Computed values

HgPbCdMgSe₄ in No. 82, under an applied pressure of 6 GPa | GLLB-SC | calculated Eg^dir: 2.509 eV
M'-YTaO4 in P2/c, +2.4% shear strain between [010] and [001] | PET-OMAD-S+D3(BJ) (machine-learned potential) | E(ε) − E(0): 1.307 meV/atom | shear stress: 1.472 GPa
Mn₂LaSi₂N in No. 65 | PBEsol | longest center-to-vertex distance in the N coordination polyhedron: 1.975 angstrom
NbBaB₄ in No. 191 | r2SCAN | second-order elastic constant C33: 313.5 GPa | second-order elastic constant C44: 127.5 GPa | Poisson's ratio (Voigt–Reuss–Hill average): 0.153 | aggregate compressional wave velocity VP: 7.621 km/s | transverse elastic wave velocity in the polycrystal: 4.878 km/s | θD^el: 698.5 K
ZrIn6 in Fm-3m | r2SCAN | DOS near EF (about ±0.2 eV): 0.497 states/eV per atom
NbMnNi2 in I4/mmm, spins parallel | HSE06 | net magnetization: 0.75 Bohr magnetons per atom
In₃Cu₃Ni₄ in No. 10 | MACE-MPA-0 (machine-learned potential) (remark: without LO-TO splitting) | maximum zone-center phonon frequency (no LO-TO splitting): 240 cm⁻¹
CsKNaYCl6 in F-43m, on the lattice of CsRbNaYCl6 | r2SCAN | average nearest-neighbor distance: 2.861 angstrom | average of the 12 shortest interatomic distances from the K site: 3.773 angstrom
GaAuNa₂F₆ in No. 12, (100) in-plane biaxial strain of +0.5% | PBEsol | me*: 0.83 mₑ
AlCuS₂ in No. 194 | HSE06 | density ρ: 3.452 g/cm³ | average nearest-neighbor distance: 2.216 angstrom | unit-cell parameter a: 3.540 angstrom | c lattice constant: 13.71 angstrom | average of the 4 shortest interatomic distances from the S site: 2.345 angstrom [experimental value: AlCuS2 (chalcopyrite, I-42d): density = 3.47 g/cm³]
BiGaSe₂Te in No. 156, (0001) in-plane biaxial strain of -0.8% | r2SCAN+D3(BJ) | DOS near EF (about ±0.2 eV): 0.053 states/eV per atom | E(ε) − E(0): 1.144 meV/atom | half-trace of the in-plane stress tensor (compression negative): -0.819 GPa
UCs₂O₂I₄ in No. 12 | BEEF-vdW (remark: doubtful) | mh* (harmonic average over directions): 1.627 mₑ
Ag₈ZrHf in No. 12, +2.4% [100] uniaxial strain | HSE06 | calculated band gap: 0.00 eV
LuCu5 in P6/mmm | PBEsol | DOS near EF (about ±0.2 eV): 0.508 states/eV per atom
FeGa3 in P42/mnm | HSE06 | average volume per atom: 15.5 Å³/atom [experimental value: volume = 16.12 Å³/atom (diffraction)]
YFe2CoC in P4/mmm | HSE06 | net magnetization: 1.23 Bohr magnetons per atom
Be₃Mg₃Se₅Te in No. 156 | r2SCAN | mh* (harmonic average over directions): 0.413 mₑ | modulus of rigidity (Hill average): 25.28 GPa | Young's modulus (Voigt–Reuss–Hill average): 66.25 GPa | second-order elastic constant C11: 94.87 GPa | second-order elastic constant C12: 37.62 GPa
WMo₃Ni₄O₁₆ in No. 5 | LAK | net magnetization: 0.33 Bohr magnetons per atom
Cs3K2AgSb2 in R-3m, -2.4% biaxial strain in the (10-10) plane | r2SCAN | average volume per atom: 40.5 Å³/atom
GaInPSb in No. 160, -1.5% [11-20] uniaxial strain | PBEsol | calculated band gap: 0.00 eV
AuBiTe in C2/c, +2.4% biaxial strain in the (001) plane | r2SCAN | average volume per atom: 30.7 Å³/atom
Mn₂P in No. 140 | MACE-MPA-0 (machine-learned potential) | second-order elastic constant C44: 52.33 GPa | Poisson's ratio (Voigt–Reuss–Hill average): 0.314 | aggregate compressional wave velocity VP: 6.049 km/s | transverse elastic wave velocity in the polycrystal: 3.147 km/s | θD^el: 472.5 K
HfW2Sn in P21/m | r2SCAN | ΔEf: 0.03 eV atom⁻¹
Nb3TeS5 in P31m | PBEsol+DMFT | max. long-lived d moment (PM state): 0.153 μ_B | largest equal-time local magnetic moment of any d shell: 1.693 μ_B | QP mass enhancement: 1.113
SnPb₄Se₂Te₃ in No. 44 | GAM | calculated Eg^dir: 0.471 eV
Ba2MgAg3Sn4 in P-4m2 | PET-OMat-S (machine-learned potential) | ΔEf: -0.44 eV atom⁻¹
Ga5B3N7Sb in P3m1 | TM | DOS near EF (about ±0.4 eV): 0.065 states/eV per atom
NbTaLa₂O₈ in No. 5 | r2SCAN | me*: 2.84 mₑ
Co₃U₂Si in No. 194, (0001) in-plane biaxial strain of +3.6% | HSE06 | DOS near EF (about ±0.4 eV): 0.499 states/eV per atom | DOS spin polarization near EF: 7.07 % | maximum atom-resolved spin moment: 1.173 μ_B
filled skutterudite Os₄LaAs₁₂, -1.6% [111] uniaxial strain | PBEsol | DOS near EF (about ±0.4 eV): 0.554 states/eV per atom | E(ε) − E(0): 2.855 meV/atom | uniaxial stress σ (positive in tension): -3.145 GPa
CoAgRu6 in P2/m | MACE-MPA-0 (machine-learned potential) | average volume per atom: 14.0 Å³/atom
Ce6IrO12 in R-3 | PBEsol | average volume per atom: 14.3 Å³/atom